| Compound | Space group | System | Theory | Remark | Cell volume per atom [Å³ per atom] | experiment |
|---|---|---|---|---|---|---|
| NbMoSeTe3 | P3m1 | -3% biaxial strain in the (0001) plane | r2SCAN+rVV10 | - | 24 | - |
| RuRhAu₂ | F222 | - | HSE06 | - | 15 | - |
| Sr₃BeN₂O | P4/mmm | - | rSCAN | - | 17 | - |
| alpha-Sn | - | biaxially strained by +1.2% in the (001) plane | PBEsol | - | 35 | unstrained Sn (Fd-3m): volume = 34.19 Å³/atom (diffraction) |
| Sn₃Si₂C₃ | Fmm2 | - | HISS | - | 17 | - |
| Sr₂CdO₃ | Imm2 | - | SevenNet-l3i5 (machine-learned potential) | - | 17 | - |
| LuScHf₂Ge₈ | Cm | - | optB88-vdW | - | 19 | - |
| Pb₃CdSTe₃ | R3m | - | HSE06 | - | 31 | - |
| Rh3Pt6Zn2Cd | C2/m | - | MACE-MPA-0 (machine-learned potential) | - | 15 | - |
| SrZrN2 | R-3m | - | PET-OMat-S (machine-learned potential) | - | 15 | - |
| Ag2ZnSiS4 | Pc | +3% biaxial strain in the (010) plane | r2SCAN | - | 21 | - |
| GdPdZn2Al | Imm2 | - | HSE06 | - | 19 | - |
| PdCoSi₂ | P2₁ | - | PBEsol | - | 12 | - |
| AcCuF₆ | C2/m | external pressure of 10 GPa | PBEsol | - | 12 | - |
| PbZn₄S₃Se₂ | C2/m | - | r2SCAN | - | 20 | - |
| Al₄N₃P | I4̄2m | - | MACE-MPA-0 (machine-learned potential) | - | 13 | - |
| Ga3AlPAs3 | Pmm2 | - | PBEsol | - | 22 | - |
| Mg₅Ni | P4/mmm | - | EAM (force field) | doubtful: it relaxed to a cell whose proportions differ from the given one's by over 8% | 21 | - |
| Ti₃Ta₆Mo₂W | Immm | - | r2SCAN | - | 17 | - |
| Rb₂ZrCl₆ | R3̄ | biaxially strained by +2.4% in the (112̄0) plane | r2SCAN+D3(BJ)-ATM | - | 30 | unstrained Rb2ZrCl6 (Fm-3m): volume = 29.29 Å³/atom (diffraction) |
| TiSnTe₄ | P222₁ | - | SOGGA | - | 29 | - |
| CdSc₂O₄ | P4̄2m | - | LDA | - | 16 | - |
| MnFeZn₄ | P4/mmm | - | HSE06 | - | 14 | - |
| AuIn3As2Te2 | P-4m2 | at 8 GPa | r2SCAN | - | 28 | - |
| Cd₃Se₂Te | P3m1 | - | r2SCAN | - | 31 | - |
| Fr₃LaF₆ | I4/m | - | BEEF-vdW | - | 29 | - |
| RbK2LaBr6 | R3 | - | PBEsol | - | 41 | - |
| CsTaOBr₂Cl₂ | C2 | - | PBEsol | - | 28 | - |
| LiNbO3-type ZnTiO₃ | - | -0.8% [11̄00] uniaxial strain | r2SCAN | - | 10 | - |
| wurtzite AlN | - | - | r2SCAN+rVV10 | - | 10 | volume = 10.43 Å³/atom (diffraction) |
| CaLaNS | R3m | - | r2SCANh | - | 21 | - |
| LiScAlBiO₆ | R3 | - | AM05 | - | 11 | - |